Simulation summary

Compound	Space group	System	experiment	Theory	Remark	Result
InSbSe	P$\bar{3}$m1	-	-	HSE06 hybrid DFT	-	calculated E$_{g}$ (direct) 0.43 eV; calculated E$_{gap}$ with SO coupling 0.31 eV
K$_{2}$MgC$_{2}$O$_{6}$ (0001)	R$\bar{3}$m	atoms: as cut	-	band alignment in G0W0 (on r2SCAN's bands)	-	IP (G0W0) 5.58 eV; electron affinity χ at the G_0W_0 level -2.71 eV
Hg3SeS2	Cc	(33-1) surface	-	r2SCAN+rVV10	-	specific surface energy 0.35 J m-2
Ni5Zn	Cmmm	-	-	r2SCAN meta-GGA	-	modulus of elasticity in shear 88 GPa; Young's modulus 230 GPa
B2 NiTi	-	-	density = 6.45 g/cm³ (austenite)	r2SCAN meta-GGA	-	ρ 6.63 g/cm^3; cohesive energy (E$_{coh}$) 5.00 eV per atom; density of states at the Fermi energy 1.228 per eV per atom
PtLi	P$\bar{6}$m2	-	volume = 13.62 Å³/atom (diffraction)	r2SCAN meta-GGA	-	atomic volume 13.6 Å3/atom
Mg$_{5}$Ga$_{7}$O$_{16}$H	P1	non-spin-polarized	-	r2SCAN meta-GGA	-	ρ 4.96 g/cm^3; cohesive energy (E$_{coh}$) 4.94 eV per atom
Zn$_{2}$BaO$_{3}$	Immm	lithium interstitial (Li$_{\mathrm{i}}$)	-	a hydrogen-like model (on r2SCAN's band mass)	a hydrogen-like estimate	donor ionization energy 0.01 eV; ionisation energy of the defect's deepest level with respect to the closer band edge 0.01 eV